Calculated properties

When rhombohedral Pb3HgMgTe5 (#160) (+2.4% uniaxial strain parallel to [0001]) is calculated with PET-OMat-S (machine-learned potential), the volume is 32.7 Å³/atom.
We ran PBE+U on Mg23Eu6B (Fm-3m) and found that its volume is 26.6 Å³/atom.
We ran PET-OMat-S (machine-learned potential) on tetragonal rutile tin dioxide and found that its volume is 12.6 Å³/atom. Experiment gives it a volume of 11.91 Å³/atom (diffraction).
When CoCu2 (P-3m1) is calculated with EAM (force field), the volume is 11.6 Å³/atom.
When tetragonal ordered SrZr0.5Ti0.5O3 (#123) (P = 10 GPa) is calculated with PET-OMat-S (machine-learned potential), the volume is 12.7 Å³/atom.
We ran DFT (PBEsol) on fluorite-type Al2Cu (Fm-3m) (-3% biaxial strain in the (001) plane) and found that its volume is 15.1 Å³/atom. In experiments on unstrained Al2Cu (I4/mcm), the volume is 14.96 Å³/atom (diffraction).
We ran DFT (PBE) on tetragonal DyTiSi (#129) and found that its volume is 20.8 Å³/atom.
We ran PET-OMat-S (machine-learned potential) on rhombohedral CaGa2Sb2 (#166) and found that its volume is 28.9 Å³/atom.
When face-centered cubic copper is calculated with GFN1-xTB (tight binding), the volume is 14.0 Å³/atom. Experiment gives it a volume of 11.58 Å³/atom (diffraction).
We ran MACE-MPA-0+D3(BJ) (machine-learned potential) on tetragonal YErV2O8 (#82) (biaxial ε∥ = +1.5%, (001) plane) and found that its volume is 12.2 Å³/atom.
We ran PET-OMAD-S+D3(BJ) (machine-learned potential) on orthorhombic ordered Zr0.5Ti0.5O2 (#65) (biaxial ε∥ = -1%, (001) plane) and found that its volume is 11.2 Å³/atom.
We ran DFT-LDA on wurtzite ZnS (P63mc) (-3% uniaxial strain along [11-20]) and found that its volume is 18.8 Å³/atom. Experimentally, unstrained ZnS (P63mc) has a volume of 19.81 Å³/atom (diffraction).
When CrB-type calcium monosilicide is calculated with DFT (PBE), the volume is 23.9 Å³/atom. Measurements on it find a volume of 24.22 Å³/atom (diffraction).
When rhombohedral LiBiO2 (#166) is calculated with DFT (PBE), the volume is 13.8 Å³/atom. When LiBiO2 (Ibam) is measured, the volume is 14.51 Å³/atom (diffraction).
When tetragonal ordered Hf0.25Zr0.75O2 (#111) (biaxial ε∥ = -1%, (001) plane) is calculated with DFT-LDA, the volume is 10.6 Å³/atom.
When orthorhombic SnBi2Te4 (#66) is calculated with DFT (PBE), the volume is 36.1 Å³/atom.